Simulation summary

DFT-r2SCAN gives W3Pt2 [P63/mmc, No. 194] (remark: doubtful: it includes the strain energy of another functional's geometry) a formation enthalpy of 0.70 eV/atom.
DFT-PBEsol gives TiNiGe [P-62m] (+0.8% biaxial strain in the (10-10) plane) a DOS near EF (about ±0.2 eV) of 0.687 states/eV per atom, a strain energy Es of 1.459 meV/atom and a mean in-plane normal stress in the tension-positive convention of 2.203 GPa.
HSEsol gives NbMoMgC [P-3m1, No. 164] (same cell size and shape as NbMoInC) a calculated Eg of 0.00 eV.
DFT-HSE06 predicts that CuTi2Te4 [C2/m, No. 12] has a DOS near EF (about ±0.2 eV) of 0.506 states/eV per atom, a GH of 27.28 GPa, a Young's modulus (Voigt–Reuss–Hill average) of 69.52 GPa, a Poisson's ratio νH in the Hill approximation of 0.274, a polycrystalline longitudinal elastic wave velocity vl of 3.644 km s⁻¹ and an aggregate shear-wave velocity VS of 2.033 km s⁻¹.
DFT-PBEsol gives monoclinic WO3 [P21/c] (+1% biaxial strain in the (010) plane) (remark: doubtful) a directionally averaged hole effective mass (harmonic mean) of 1.784 m₀.
DFT-PBEsol gives Mn2B [I4/mcm, No. 140] (under 6 GPa) a DOS near EF (about ±0.2 eV) of 0.792 states/eV per atom.
DFT-PBEsol gives ZrW2 [Fd-3m, No. 227] a bulk modulus K of 228 GPa.
PET-OMAD-S+D3(BJ) (machine-learned potential) gives Hf2ZrS5Se [P3m1, No. 156] a cell volume per atom of 20.7 Å3/atom.
DFT-PBEsol gives KH3NBr [P21, No. 4] a cell volume per atom of 20.2 Å3/atom.
DFT-r2SCAN gives CNAS (Ca3Al3Si2NbO14) a cell length a of 8.017 Å, a c-axis lattice parameter of 4.917 Å, a crystal density of 3.484 g/cm^3 and a mean nearest-neighbor separation of 1.792 Å.
PET-MAD-S 1.6 (machine-learned potential) predicts that K2CaSnSe4 [P2/m, No. 10] has a minimum optical phonon frequency ω_min at the Γ point (imaginary modes negative) of 57.51 cm^-1.
DFT-HSE06 predicts that Pb7SnSe8 [Fm-3m] (+1% biaxial strain in the (001) plane) has a calculated Eg of 0.43 eV.
SCAN+rVV10 predicts that Y2SbTe [Fd-3m] has a DOS near EF (about ±0.4 eV) of 0.371 states/eV per atom.
DFT-PBEsol gives gamma-MoC ((0001) plane strained biaxially by -0.75%) a cell volume per atom of 10.0 Å3/atom.
DFT-r2SCAN predicts that Cr2Al9 [P21/c, No. 14] has a cell volume per atom of 15.2 Å3/atom.
DFT-PBEsol gives Ni5Cu7 [Cmmm, No. 65] (remark: without LO-TO splitting) a maximum zone-center phonon frequency (no LO-TO splitting) of 285 cm^-1.
vdW-DF predicts that Hf2Ti2Cr3N7 [R3m, No. 160] (remark: doubtful: it includes the strain energy of another functional's geometry) has a formation enthalpy of -1.35 eV/atom.
r²SCAN+D3(BJ) gives CI2Se4 [Pna21, No. 33] (under 2 GPa) a calculated Eg of 1.46 eV.
As measured, unstrained RbMnSb (P4/nmm) has an ordered moment of 4.22 μB (powder, for Mn, 9.9 K, neutron diffraction). DFT (LDA) predicts that RbMnSb [P4/nmm] (on the lattice of RbMnBi) has a DOS near EF (about ±0.2 eV) of 0.686 states/eV per atom, a degree of spin polarisation around EF of -31.16 % and a maximum spin magnetic moment on a single atom of 4.349 Bohr magnetons.
DFT-HSE06 gives LaRh2O6 [P-31m, No. 162] ((10-10) plane strained biaxially by -2.4%) a maximum spin magnetic moment on a single atom of 0.786 Bohr magnetons.
DFT-r2SCAN gives ordered Ta2In0.5Ga0.5 [C2/m, No. 12] a cell length a of 9.662 Å, a unit cell dimension b of 3.416 Å, a c-axis lattice parameter of 7.045 Å, a crystal density of 13.92 g/cm^3, a mean nearest-neighbor separation of 2.831 Å and a conventional unit cell angle β of 111.3 °.
v2-sregTM gives SnGe5 [P21/m] a DOS near EF (about ±0.4 eV) of 0.053 states/eV per atom.
SevenNet-l3i5 (machine-learned potential) gives PbBiSe2F [P4/nmm, No. 129] a bulk modulus K of 45 GPa.
DFT (LDA) gives Ag3P11 [Cm, No. 8] (under 3 GPa) an average electron effective mass of 0.46 m₀.
r²SCAN+D3(BJ) predicts that C2H8FNOGe [P-1, No. 2] (under 4.5 GPa) has a cell volume per atom of 7.6 Å3/atom.
PET-OMat-S (machine-learned potential) gives NaAc2OsSe6 [Fm-3m, No. 225] (remark: without LO-TO splitting) a maximum zone-center phonon frequency (no LO-TO splitting) of 298 cm^-1.
GW (G₀W₀@r²SCAN) predicts that COS [R3m, No. 160] (under 3 GPa) has a calculated minimum vertical band gap of 8.039 eV.
SevenNet-l3i5 (machine-learned potential) gives LiRuS3 [R-3] a minimum optical phonon frequency ω_min at the Γ point (imaginary modes negative) of 85.28 cm^-1.
DFT-r2SCAN gives Rb4CuAgP2 [Cm, No. 8] a formation enthalpy of -0.40 eV/atom.
DFT-PBEsol gives SrLa4Mg [P4/mmm, No. 123] a formation enthalpy of 0.02 eV/atom.
r²SCAN+D3(BJ) gives SiSe2 [P-3m1, No. 164] a total energy with respect to the P21/c structure of 107.5 meV/atom.
DFT-PBEsol predicts that MgLa2Li3Al4 [P-4m2, No. 115] has a minimum optical phonon frequency ω_min at the Γ point (imaginary modes negative) of 71.69 cm^-1.